Simulation summary

| Crystal | Symmetry | Case | Method | Remark | Result | measured |
|---|---|---|---|---|---|---|
| ordered Ge<sub>0.5</sub>Si<sub>0.5</sub>O<sub>2</sub> | Pc | - | r2SCAN+U | - | E<sub>f</sub> -2.47 eV per atom | - |
| Fe<sub>4</sub>Cs<sub>6</sub>O<sub>9</sub> | R-3 | - | r2SCAN+rVV10 | - | volume 20.3 A^3/atom | - |
| Cs<sub>2</sub>Te | P6<sub>3</sub>/mmc | - | r2SCAN | - | E<sub>f</sub> -1.22 eV per atom | Cs2Te (Pnma): formation enthalpy -1.2486 eV/atom (solution calorimetry) |
| CaB<sub>2</sub>O<sub>4</sub> | C2/c | - | PBE | - | volume 11.4 A^3/atom | CaB2O4 (Pccn): volume 10.35 Å³/atom (diffraction) |
| Mn<sub>3</sub>K<sub>2</sub>I<sub>8</sub> | R-3m | - | r2SCAN+U+rVV10 | the magnetic order is undecided | magnetic moment 1.15 μ_B/atom | - |
| Os<sub>2</sub>RaO<sub>6</sub> | Fd-3m | - | HSE06 | - | magnetic moment 0.00 μ_B/atom | - |
| EuCO3 | Pnma | - | r2SCANh | - | r²SCANh bandgap E<sub>g</sub> 1.63 eV; minimum direct gap minus fundamental gap from r2SCANh 0.00 eV | - |
| CuBr-IV | P4/nmm | - | r2SCAN+rVV10 | - | E<sub>exf</sub> per unit area 16.8 meV/Å² | - |
| Cu<sub>3</sub>PO<sub>4</sub> | R3c | - | HSE06 | - | calculated VBM–CBM gap 2.60 eV | - |
| BaU2Po6 | Immm | - | PBE | - | largest atomic magnetic moment 2.42 μ_B; saturation magnetization 0.00 T; magnitude of the spin polarisation P at the Fermi energy 0.0 %; E(lowest non-FM order) − E(FM) -6 meV per magnetic atom | - |
| Na<sub>2</sub>K<sub>2</sub>TeO<sub>5</sub> | C2 | start: HSE06 | derived from G0W0 from HSE06 | - | band gap increase from HSE06 to G0W0 1.68 eV | - |
| RhEuH<sub>3</sub> | Pm-3m | - | r2SCAN | - | volume 10.3 A^3/atom | - |
| NbAlO<sub>4</sub> | F-43m | - | PBE | - | ρ 2.11 g cm⁻³; ΔE vs. competing phases 25 meV atom⁻¹; E<sub>coh</sub> 6.62 eV per atom | - |
| Rb2Fe(SO4)F2 | P21 | - | r2SCAN+U | - | largest atomic magnetic moment 3.34 μ_B; saturation magnetization 0.00 T; E(lowest non-FM order) − E(FM) -2 meV per magnetic atom | - |
| Mn<sub>2</sub>SbN<sub>3</sub> | Cmc2<sub>1</sub> | - | r2SCAN+rVV10 | - | largest atomic magnetic moment 3.77 μ_B; saturation magnetization 0.00 T; E(lowest non-FM order) − E(FM) -241 meV per magnetic atom | - |
| BiPoF | R3m | - | r2SCAN+rVV10 | - | calculated VBM–CBM gap 1.05 eV | - |
| Pb<sub>2</sub>BaF<sub>6</sub> | P-6 | - | HSEsol | - | calculated VBM–CBM gap 5.23 eV | - |
| Ba<sub>2</sub>BO<sub>6</sub>N | P2<sub>1</sub>/m | - | r2SCAN | - | ρ 3.98 g cm⁻³; E<sub>coh</sub> 5.40 eV per atom | - |
| Fe<sub>3</sub>Li<sub>5</sub>Si<sub>2</sub>O<sub>10</sub> | P1 | - | r2SCAN+U | - | ρ 4.04 g cm⁻³; ΔE vs. competing phases 106 meV atom⁻¹ | - |
| Tc<sub>2</sub>TiBa<sub>3</sub>O<sub>9</sub> | P4/mmm | - | r2SCAN linear response, Monte Carlo | - | Néel temperature from linear-response theory 762 K | - |
| Ir<sub>4</sub>Mn<sub>3</sub> | Cmmm | - | r2SCAN | - | magnetic moment 0.00 μ_B/atom | - |
| P<sub>2</sub>H<sub>4</sub> | P2<sub>1</sub>/c | - | r2SCAN+D4 | - | crystal lattice energy 42.8 kJ/mol | - |
| Ni<sub>6</sub>Sc<sub>3</sub>SiB<sub>2</sub> | R-3m | - | r2SCAN | - | bulk modulus 174 GPa | - |
| AgCsCl<sub>2</sub> | Cmce | - | r2SCAN | - | E<sub>f</sub> -1.44 eV per atom | - |
| Na6PbO5 | I4mm | - | HSE06 | - | volume 13.7 A^3/atom | volume 13.72 Å³/atom (diffraction) |
| YMn4Cu4Al4 | I4/mmm | - | r2SCAN | - | E<sub>f</sub> -0.24 eV per atom | - |
| (C<sub>4</sub>H<sub>8</sub>O<sub>2</sub>)(Cl<sub>2</sub>) | C2/m | - | r2SCAN+D4 | - | volume 10.1 A^3/atom | - |
| Lu3Zn2Ga3WO14 | P321 | - | r2SCAN | - | magnetic moment 0.00 μ_B/atom | - |
| Y3Mg2Sn3 | P63/mcm | - | r2SCAN | - | ρ 5.23 g cm⁻³; ΔE vs. competing phases 112 meV atom⁻¹; E<sub>coh</sub> 3.81 eV per atom; N(E<sub>F</sub>) 0.18 per eV per atom | - |
| Sr2FeO2(BO3) | Pnma | - | r2SCAN | - | magnetic moment 0.00 μ_B/atom | - |
| Be<sub>3</sub>Sc<sub>2</sub>C<sub>3</sub> | P6<sub>3</sub>/mmc | - | r2SCAN+rVV10 | - | ρ 3.34 g cm⁻³; ΔE vs. competing phases -38 meV atom⁻¹; E<sub>coh</sub> 5.93 eV per atom; N(E<sub>F</sub>) 0.02 per eV per atom | - |
| CeSrN<sub>2</sub> | R3m | - | r2SCAN | - | ρ 6.11 g cm⁻³; ΔE vs. competing phases 75 meV atom⁻¹; E<sub>coh</sub> 5.16 eV per atom; N(E<sub>F</sub>) 0.29 per eV per atom | - |